DFT results

In the lab, InSb (F-43m) shows a shear modulus of 24.2 GPa (zincblende, isotropic polycrystal average), a Young's modulus of 61.9 GPa (zincblende, isotropic polycrystal average), a C11 of 67.2 GPa (ZnS type, single crystal, adiabatic), a C12 of 36.7 GPa (single crystal, 298 K, adiabatic), a C44 of 30.2 GPa (single crystal, 300 K) and a Poisson's ratio of 0.298 (isotropic average of measured elastic constants). DFT-PBE gives zinc-blende InSb (F-43m) a GH of 19.57 GPa, a polycrystalline Young's modulus (Hill) of 49.98 GPa, a single-crystal elastic constant C11 of 54.88 GPa, a single-crystal elastic constant C12 of 28.63 GPa, a single-crystal elastic constant C44 of 25.57 GPa and a νH of 0.277.
PET-OMat-S (machine-learned potential) gives TaSi2C3 (#156) a GH of 107.9 GPa, a polycrystalline Young's modulus (Hill) of 273.9 GPa, a single-crystal elastic constant C11 of 387.6 GPa, a single-crystal elastic constant C12 of 101.3 GPa, a single-crystal elastic constant C13 of 95.67 GPa and a single-crystal elastic constant C33 of 420.7 GPa.
MACE-MPA-0 (machine-learned potential) predicts that Ti3Co3GeSi2 (#189) has a GH of 76.19 GPa, a polycrystalline Young's modulus (Hill) of 200.5 GPa, a single-crystal elastic constant C11 of 265.3 GPa, a single-crystal elastic constant C12 of 119.5 GPa, a single-crystal elastic constant C13 of 158.1 GPa and a single-crystal elastic constant C33 of 234.2 GPa.
SevenNet-l3i5+D3(BJ) (machine-learned potential) predicts that Ga2PAs (#115) (with the lattice vectors of Al2PAs) has a GH of 34.52 GPa, a polycrystalline Young's modulus (Hill) of 89.24 GPa, a single-crystal elastic constant C11 of 125.4 GPa, a single-crystal elastic constant C12 of 31.48 GPa, a single-crystal elastic constant C13 of 56.92 GPa and a single-crystal elastic constant C33 of 104.2 GPa.